| Formula | Space group | Case | Theory | Remark | Result | experimental value |
|---|---|---|---|---|---|---|
| CsRbHfI6 | F-43m | - | PET-OMat-S (machine-learned potential) | - | E$_{f}$ -1.37 eV/atom | - |
| rock-salt LiH | - | - | PET-OMAD-S (machine-learned potential) | - | Voigt–Reuss–Hill shear modulus 37.62 GPa; Young's modulus (Voigt–Reuss–Hill average) 84.55 GPa; elastic stiffness coefficient c$_{11}$ 87.13 GPa; elastic stiffness coefficient c$_{12}$ 12.63 GPa; elastic stiffness coefficient c$_{44}$ 37.86 GPa; ν$_{H}$ 0.124 | shear modulus 35.6 GPa (polycrystal, 298 K, 7Li isotope, ultrasound), Young's modulus 77.6 GPa (powder, ultrasonic pulse-echo), C11 66.8 GPa (single crystal, 298 K, 7Li isotope, adiabatic), C12 14.8 GPa (NaCl type, single crystal, 298 K, 7Li isotope, ultrasonic), C44 46.04 GPa (single crystal, 298 K, natural Li isotopes, adiabatic), Poisson's ratio 0.08 (polycrystal, 298 K, 7Li isotope, ultrasound) |
| Sn$_{3}$ZnO$_{4}$ | - | nanosheet | HSE | doubtful | electron affinity 2.39 eV | - |
| TiZrSi$_{2}$ | No. 59 | - | GGA-PBEsol | - | volume per atom 16.2 Å³ per atom | - |